According to DFT (r2SCAN), tetragonal Nb-Co-Al compound NbCo3Al2 (P4/mmm, no. 123) (10 GPa) has a calculated band gap of 0.00 eV. According to GW (G₀W₀@HSE06), KGaPH (P3m1) has a calculated band gap of 3.43 eV. At the DFT-LDA level, tetragonal Ca-Cd-Y-Zn compound CaCdYZn (P4mm, no. 99) (at the lattice parameters of CaMgYZn) shows a calculated band gap of 0.00 eV. According to r²SCAN+rVV10, tetragonal Mn-Cu-Ga compound MnCu2Ga (P4/mmm, no. 123) (remark: not the ground state) has a calculated band gap of 0.00 eV. According to HSEsol, orthorhombic lanthanum lutetium oxide (LaLuO3) (Pnma, no. 62) (-2% uniaxial deformation along [100]) has a calculated band gap of 6.20 eV. When LaLuO3 (Pnma) is measured, the optical gap is 5.6 eV (at an unstated temperature, on a single crystal). At the hybrid DFT (HSE06) level, rhombohedral cadmium zinc indium oxide CdZn2In2O6 (R3m, no. 160) shows a calculated band gap of 2.06 eV. At the DD-r²SCANH level, triclinic bismuth oxide Bi4O7 (P-1, no. 2) ((100) biaxial strain, ε∥ = +3%, ε⊥ = 0) shows a calculated band gap of 2.62 eV. Measurements on unstrained Bi4O7 (P-1) find a band gap of 1.89 eV (optical gap quoted from earlier work). At the hybrid DFT (HSE06) level, Hg3Se2Cl2 (I213) shows a calculated band gap of 2.90 eV. Measurements on Hg3Se2Cl2 (I213) find a band gap of 3.2 eV. At the evGW@r²SCAN level, rhombohedral potassium sodium barium bromide KNaBa2Br6 (R3, no. 146) ((0001) in-plane biaxial strain of -0.75%) shows a calculated band gap of 7.67 eV. According to HISS, AgCuCdSnSeS3 (P1) (-1.5% biaxial strain in the (010) plane) has a calculated band gap of 1.70 eV. According to MS-PBEl, hexagonal titanium selenide Ti2Se (P6_3/mmc, no. 194) (at the lattice parameters of Hf2Se) has a calculated band gap of 0.00 eV. At the WC level, rhombohedral magnesium cadmium oxide Mg3CdO4 (R-3m, no. 166) shows a calculated band gap of 2.31 eV.